rock-salt HfN in Fm-3m was studied in r2SCAN+SOC, where its density of states within about 0.2 eV of the Fermi energy equals 0.295 states/eV per atom, its ⟨vF⟩ equals 10.95 10⁵ m/s, its Voigt–Reuss–Hill shear modulus equals 165.2 GPa, its aggregate Young's modulus Y (VRH) equals 415.1 GPa, its elastic stiffness constant C11 equals 613.6 GPa and its elastic stiffness constant C12 equals 118.7 GPa. Measurements on HfN (Fm-3m) find a shear modulus of 202 GPa (cubic), a Young's modulus of 464 GPa (NaCl type), a C11 of 679 GPa (295 K, neutron scattering) and a C12 of 119 GPa (rock salt).